Calculated properties

| crystal | space group | case | lab value | theory | remark | maximum zone-center phonon frequency (no LO-TO splitting) [cm-1] |
|---|---|---|---|---|---|---|
| rock-salt HfN | Fm-3m | +3.6% shear strain between [001] and [110] | - | PET-OMAD-S (machine-learned potential) | without LO-TO splitting | 517 |
| InNiF$_6$ | R-3 | under uniaxial strain of +3% in the [0001] direction, other dimensions fixed | - | DFT (r2SCAN) | without LO-TO splitting | 591 |
| CdGeIn$_4$O$_8$ | R3m | - | - | DFT-PBEsol | without LO-TO splitting | 616 |
| ordered PbS$_{0.4}$Se$_{0.6}$ | R-3m | - | - | DFT (r2SCAN) | without LO-TO splitting | 226 |
| KSeO$_2$Br | P2$_1$/m | - | - | DFT (r2SCAN) | without LO-TO splitting | 902 |
| LiZrPtIn | F-43m | - | - | AM05 | without LO-TO splitting | 388 |
| LaCuGa | C2/m | - | - | DFT-PBEsol | without LO-TO splitting | 199 |
| TiCoPtGa | I-4m2 | at a pressure of 8 GPa | - | DFT-PBEsol | without LO-TO splitting | 305 |
| SeOF$_2$ | Pca2$_1$ | at a pressure of 4 GPa | - | rVV10 | without LO-TO splitting | 848 |
| Pb3Sn2S2Se3 | R3m | -1.5% biaxial strain in the (11-20) plane, other dimensions held | - | DFT (r2SCAN) | without LO-TO splitting | 228 |
| Ta4Nb2C3 | P31m | - | - | DFT-PBEsol | without LO-TO splitting | 676 |
| MoPd$_4$ | R-3m | +0.75% biaxial strain parallel to (0001) | - | MEAM (force field) | without LO-TO splitting | 262 |
| IrNiIn$_4$ | P4/mmm | with the lattice vectors of IrNiSn$_4$ | - | DFT (r2SCAN) | without LO-TO splitting | 175 |
| Sr3Sc2Ag2O5Se2 | I4/mmm | - | - | r²SCAN+D3(BJ) | without LO-TO splitting | 764 |
| Al2SSeTe | Cm | - | - | PET-OMat-S+D3(BJ) (machine-learned potential) | without LO-TO splitting | 411 |
| NaAgYInI6 | R3 | +2% biaxial strain in the (0001) plane, other dimensions held | - | PET-MAD-S 1.6 (machine-learned potential) | without LO-TO splitting | 152 |
| Rb$_2$TeO$_2$F$_4$ | I4/m | uniaxial [001] strain of -2.4% | - | DFT-PBEsol | without LO-TO splitting | 809 |
| Li$_2$O | P4$_2$/mnm | -1.2% biaxial strain parallel to (110) | unstrained Li2O (antifluorite, Fm-3m): highest zone-centre phonon = 520 cm⁻¹ (powder, Raman spectroscopy) | DFT-PBEsol | without LO-TO splitting | 720 |
| Ag2CdSnSeSTe2 | Cm | - | - | PET-MAD-S 1.6 (machine-learned potential) | without LO-TO splitting | 286 |
| AlP | P4$_2$/mnm | -3% biaxial strain parallel to (100) | - | DFT-PBEsol | without LO-TO splitting | 474 |
| Nb$_2$SnSe$_6$ | P-3m1 | - | - | rVV10 | without LO-TO splitting | 268 |
| ordered YSc$_{0.5}$In$_{0.5}$N$_2$ | Cmmm | under uniaxial strain of -3% in the [010] direction, other dimensions fixed | - | DFT (r2SCAN) | without LO-TO splitting | 665 |
| hexagonal MoP | - | +1.5% biaxial strain parallel to (11-20) | unstrained MoP (P-6m2): highest zone-centre phonon = 409 cm⁻¹ (single crystal, Raman at room temperature) | HSE03 | without LO-TO splitting | 408 |
| Ga$_2$AlPSb$_2$ | P3m1 | -2% biaxial strain parallel to (10-10) | - | PET-OMat-S (machine-learned potential) | without LO-TO splitting | 345 |